DFT-r2SCAN gives MnGe (manganese monogermanide) (P63/mmc) a largest atom-resolved magnetic moment of 3.32 μ_B, a Js of 1.10 T and a magnitude of the spin polarisation of the Fermi-level density of states of 25 %. Experiment gives MnGe (B20 cubic, P213) an ordered moment of 1.83 μB (for Mn, 10 K, neutron powder diffraction). Experiment gives MnGe (cubic B20 (FeSi type), P213) a saturation moment per atom of 1 μB (ceramic, high-field magnetisation). r²SCAN+U predicts that SrFe2O3(O2) (Amm2) has a largest atom-resolved magnetic moment of 3.66 μ_B, a Js of 0.00 T and a magnetic energy difference ΔE = E_other − EFM (lowest-energy other order) of -270 meV per magnetic atom.